{"formula": "BaGeAs₂O₈", "sg": "C2/m", "xc": "r2SCAN+D3(BJ)", "calculated band gap [eV]": 3.91}
{"formula": "TaNbWMo₃", "sg": "Pm", "xc": "SG4", "calculated band gap [eV]": 0.00}
{"formula": "ScBi₂SbS₆", "sg": "P1", "case": "+2.4% uniaxial strain along [001], other dimensions held", "xc": "MVS", "calculated band gap [eV]": 2.27}
{"formula": "Cd₂Zn₃O₅", "sg": "Cm", "case": "+1.2% uniaxial strain along [100]", "xc": "r2SCAN+D4+SOC", "calculated band gap [eV]": 0.49, "measured": "Cd0.4Zn0.6O (alloy, wurtzite, P63mc): optical gap 2.95 eV (direct, electrodeposited polycrystalline film, optical transmission)"}
{"formula": "In₂GaP₂As", "sg": "Cm", "case": "on the lattice of In2GaP2Sb", "xc": "MS2", "calculated band gap [eV]": 0.35}
{"formula": "GeS", "sg": "Cmcm", "xc": "rVV10", "calculated band gap [eV]": 0.00, "measured": "GeS (orthorhombic distorted rocksalt, Pnma): band gap 1.7 eV"}
{"formula": "AlBNP", "sg": "P3m1", "case": "-1% uniaxial strain along [1-100]", "xc": "DD-PBE0", "calculated band gap [eV]": 1.99}
{"formula": "MgZrIrAl", "sg": "F4̄3m", "case": "on the lattice of MgZrIrIn", "xc": "DFT-HSE06", "calculated band gap [eV]": 1.22}
{"formula": "Mg₂ScSn", "sg": "P4/mmm", "case": "at 6 GPa", "xc": "DFT-PBEsol", "calculated band gap [eV]": 0.00}
{"formula": "MgZrIrIn", "sg": "F-43m", "case": "-1.5% uniaxial strain along [110]", "xc": "DFT-PBEsol", "calculated band gap [eV]": 0.71}
{"formula": "BaSr₂Mg₆N₆", "sg": "P3̄1m", "xc": "DFT-HSE06", "calculated band gap [eV]": 2.64}
{"formula": "MgZnO₂", "sg": "R3m", "case": "+3.6% biaxial strain in the (10-10) plane, other dimensions held", "xc": "DFT (LDA)", "calculated band gap [eV]": 1.40, "measured": "Mg0.5Zn0.5O (alloy): band gap 4.5 eV (film, metastable solid solution)"}
{"formula": "Pt₂NiGa", "sg": "P4/mmm", "xc": "DFT-HSE06", "calculated band gap [eV]": 0.00}
{"formula": "CaNiF₆", "sg": "R3̄", "xc": "DFT-HSE06", "calculated band gap [eV]": 4.32}
{"formula": "Zn₂InN", "sg": "P6₃/mmc", "case": "on the lattice of Mg2InN", "xc": "DFT-r2SCAN", "calculated band gap [eV]": 0.00}
{"formula": "CaNiRuSi₂", "sg": "I4̄m2", "case": "on the lattice of CaPdRuSi2", "xc": "rSCAN", "calculated band gap [eV]": 0.00}
{"formula": "Li₂GeSSe₂", "sg": "Imm2", "xc": "TASK", "calculated band gap [eV]": 1.12}
{"formula": "GeGaAsSe", "sg": "P3m1", "xc": "r2SCAN+rVV10", "calculated band gap [eV]": 0.76}
{"formula": "ferroelectric LiNbO₃", "case": "-1% biaxial strain in the (11-20) plane", "xc": "DD-r2SCANH", "calculated band gap [eV]": 5.82, "measured": "unstrained LiNbO3 (R3c): band gap 4.19 eV (ultraviolet reflectivity)"}
{"formula": "BSi₂P", "sg": "I4̄2d", "xc": "revM11", "calculated band gap [eV]": 5.00}
{"formula": "CaCu2SiSe4", "sg": "I-42m", "xc": "DFT-HSE06", "calculated band gap [eV]": 2.30}
{"formula": "Ba2CuAu", "sg": "P63/mmc", "case": "-0.75% uniaxial strain along [1-100]", "xc": "DFT-HSE06", "calculated band gap [eV]": 0.00}
{"formula": "Sr6GeO8", "sg": "Fm-3m", "xc": "DD-r2SCANH", "calculated band gap [eV]": 4.20}
{"formula": "SrZrSi₂O₇", "sg": "C2", "case": "+2% biaxial strain in the (001) plane", "xc": "HSEsol", "calculated band gap [eV]": 6.19}
{"formula": "B₃N₂P", "sg": "I4̄m2", "case": "-2.4% uniaxial strain along [110], other dimensions held", "xc": "GAM", "calculated band gap [eV]": 1.13}
{"formula": "M'-type YTaO₄", "case": "-2% biaxial strain in the (100) plane", "xc": "optB88-vdW", "calculated band gap [eV]": 4.05, "measured": "YTaO4 (P2/c): optical gap 5.1 eV (at an unstated temperature, from absorption and luminescence, on a powder)"}
{"formula": "BeMg₃SeTe₃", "sg": "Cm", "xc": "DFT-PBEsol", "calculated band gap [eV]": 2.01}
{"formula": "CsSrInI₆", "sg": "P312", "xc": "M05", "calculated band gap [eV]": 3.65}
{"formula": "HfZr₂As₄", "sg": "I4̄2d", "xc": "r2SCAN+SOC", "calculated band gap [eV]": 0.00}
{"formula": "Ga₂AlN₃", "sg": "P3m1", "case": "at 10 GPa", "xc": "QSGW", "calculated band gap [eV]": 4.91, "measured": "Ga2AlN3 (alloy, P63mc): band gap 4.09 eV (film, photoluminescence peak)"}
{"formula": "SnZrCl₆", "sg": "R3̄", "case": "-0.8% uniaxial strain along [0001]", "xc": "DFT-PBEsol", "calculated band gap [eV]": 2.11}
{"formula": "AgCuHgSnTe₄", "sg": "I4̄", "case": "at 4 GPa", "xc": "DFT-HSE06", "calculated band gap [eV]": 0.48}